crystal, case, functional, atomic volume [A^3/atom], experimental value
half-Heusler NiLuSb, ε_biax = +1.2% in the (111) plane, DFT (PBEsol), 20.0, unstrained NiLuSb (F-43m): volume 20.04 Å³/atom (diffraction)